DFT results

formula & symmetry & system & theory & remark & highest-frequency Γ mode without LO–TO splitting [1/cm] & observed \\
\hline
BaCaCdS3 & Cmcm & - & r2SCAN & without LO-TO splitting & 308 & - \\
Ca$_2$AuCuP$_2$ & P$\bar{6}$m2 & +0.5% biaxial strain parallel to (10$\bar{1}$0) & r2SCAN & without LO-TO splitting & 286 & - \\
BSiPN4 & R3 & +3% biaxial strain in the (10-10) plane & PBEsol & without LO-TO splitting & 1253 & - \\
tetradymite-type Sb$_2$SeTe$_2$ & R$\bar{3}$m & - & r2SCAN+rVV10 & without LO-TO splitting & 184 & highest zone-centre phonon 168 cm⁻¹ (rhombohedral tetradymite-type, 300 K, polarised micro-Raman) \\
Pt$_4$ZnCuAl$_2$ & Cmmm & - & r2SCAN & without LO-TO splitting & 312 & - \\
C15 TiCr$_2$ & - & under +3.38% shear between [001] and [110] & PET-OMat-S (machine-learned potential) & without LO-TO splitting & 414 & - \\
In$_4$SbPBi$_2$ & I$\bar{4}$ & - & PBEsol & without LO-TO splitting & 289 & - \\
Be$_3$Hg$_2$Se$_3$Te$_2$ & Cm & - & r2SCAN & without LO-TO splitting & 505 & - \\
Ca$_2$In$_3$Sn & Cm & - & PBEsol & without LO-TO splitting & 175 & - \\
Pt$_2$Ge$_2$TeS & P2$_1$ & at p = 20 GPa & PET-OMAD-S (machine-learned potential) & without LO-TO splitting & 354 & - \\
Nb$_4$VCrC$_2$N$_4$ & Cm & -1.5% biaxial strain parallel to (100) & PET-OMAD-S (machine-learned potential) & without LO-TO splitting & 718 & - \\
zirconium titanate (ZrTiO$_4$) & Pc & - & PET-OMat-S (machine-learned potential) & without LO-TO splitting & 748 & ZrTiO4 (zirconium titanate, Zr/Ti disordered, Pbcn): highest zone-centre phonon 790 cm⁻¹ (powder, Raman spectroscopy) \\
Co$_4$PtNi & P6/mmm & at p = 12 GPa & PBEsol & without LO-TO splitting & 323 & - \\
trigonal lithium hexafluorozirconate & - & - & PBEsol & without LO-TO splitting & 574 & - \\
1T-tantalum disulfide & - & - & r2SCAN+D3(BJ) & without LO-TO splitting & 383 & TaS2 (2H, P63/mmc): highest zone-centre phonon 404 cm⁻¹ (single crystal, 300 K, Raman spectroscopy) \\
β-krypton difluoride & P4$_2$/mnm & at p = 1 GPa & r2SCAN+rVV10 & without LO-TO splitting & 527 & - \\
HfTiN$_2$S & I4mm & +0.5% biaxial strain parallel to (001) & LC-ωPBE+SOC & without LO-TO splitting & 703 & - \\
wurtzite CdSe & P63mc & -1% biaxial strain in the (10-10) plane & LDA & without LO-TO splitting & 196 & - \\
ZrTaSnSe6 & P3m1 & - & r2SCAN+D3(BJ) & without LO-TO splitting & 276 & - \\
Hf2InN & P63/mmc & +3% biaxial strain in the (11-20) plane, other dimensions held & r2SCAN & without LO-TO splitting & 503 & - \\
Au$_2$CdSnS$_3$Se & Cm & at the lattice parameters of Ag$_2$CdSnS$_3$Se & r2SCAN & without LO-TO splitting & 356 & - \\
Sc$_3$SnTe$_2$ & Immm & - & r2SCAN & without LO-TO splitting & 215 & - \\
CaZnSi$_2$N$_4$ & I$\bar{4}$ & - & PBEsol & without LO-TO splitting & 887 & - \\
Sr$_2$CN$_2$O & R$\bar{3}$m & - & PBEsol & without LO-TO splitting & 2147 & - \\